Calculated properties

| compound | space group | method | bulk modulus K [GPa] | measured |
|---|---|---|---|---|
| Zr2AlGe3 | Amm2 | r2SCAN | 116 | - |
| GaZn4Ag | C2/m | r2SCAN | 69 | - |
| Sn4Pt2Ni3 | P3m1 | r2SCAN | 140 | - |
| Sn3AlBa | Cmcm | r2SCAN | 46 | - |
| Rh2CrSe4 | C2/m | r2SCAN | 77 | - |
| chromium trioxide | C2/c | r2SCAN+rVV10 | 20 | - |
| SnZnTeO6 | P-31c | r2SCAN | 140 | - |
| CrRbP2O7 | P21/c | r2SCAN+U | 67 | - |
| Al2Au2AgY | P-3m1 | r2SCAN | 102 | - |
| Al3PtLa2 | R-3m | r2SCAN | 88 | - |
| IrCrTi2 | Fm-3m | r2SCAN | 188 | - |
| Cu3POSe3 | Cm | r2SCAN | 52 | - |
| YCa3Te4 | Cmmm | r2SCAN+rVV10 | 48 | - |
| MgCoRu2C | P4/mmm | r2SCAN | 207 | - |
| Dy2B4C | Immm | r2SCAN | 169 | - |
| SnMg2SiP4 | I-4 | r2SCAN | 70 | - |
| olivine ferric phosphate | Pnma | r2SCAN+U | 61 | FePO4 (P3121): bulk modulus = 24.2 GPa (high-pressure neutron powder diffraction) |
| Ba2HfOS3 | Immm | r2SCAN | 74 | - |
| C6H16Br4Cu2N2 | P21/c | r2SCAN+rVV10 | 21 | - |
| Ta3TiB4 | Pmm2 | r2SCAN | 280 | - |
| SrCrNiAs2 | I-4m2 | r2SCAN | 68 | - |
| Mg(VO)2(PO4)2·4H2O | I4/m | r2SCAN+U | 80 | - |
| 2-manganese tetraphosphide | - | r2SCAN | 143 | - |
| PtNiFe7Ta3 | P3m1 | r2SCAN | 182 | - |